Crystal  Symmetry  System  Method  Remark  Average volume per atom [Å^3/atom]  measured
GaAlBi2  #25  (001) biaxial strain, ε = -3%  BEEF-vdW  -  33.3  -
BeZn3Cd6S2Te8  #1  -  MACE-MPA-0 (machine-learned potential)  -  30.7  -
Cu12Ga3Ge  Fmm2  +0.5% biaxial strain in the (100) plane  MACE-MPA-0 (machine-learned potential)  -  12.8  -
Li3N  P6/mmm  -  DFT (PBEsol)  -  10.9  volume 11.36 Å³/atom (diffraction)
C16H22Br6F2N2Si  #2  -  rVV10  -  11.7  -
SrCoPdO6  #162  under uniaxial strain of -2% in the [0001] direction  DFT (PBEsol)  -  12.7  -
Cs2NaSmCl6  #225  -  DFT (PBEsol)  -  31.0  -
TaNbAu6Zn4  #123  at 15 gigapascals  DFT (PBEsol)  -  14.7  -
La2AgPtGa4Al8  #139  -  r2SCAN+rVV10  -  19.0  -
L12 Ni3Fe  #221  -  DFT-LDA  -  10.3  volume 11.14 Å³/atom (diffraction)
CsAuBr2  #129  -  optB88-vdW  -  34.7  -
In5As3S3  #25  -  DFT (r2SCAN)  -  28.6  -
Mg2SnHg2S5  #160  at 4 gigapascals  DFT (PBEsol)  -  19.0  -
LaTaN2O  #99  -  DFT (r2SCAN)  -  13.6  -
Zr2MoSi2  C2/m  -  DFT (r2SCAN)  -  17.5  -
Mg5ZnS2Te4  #156  -  DFT (PBEsol)  doubtful  28.6  -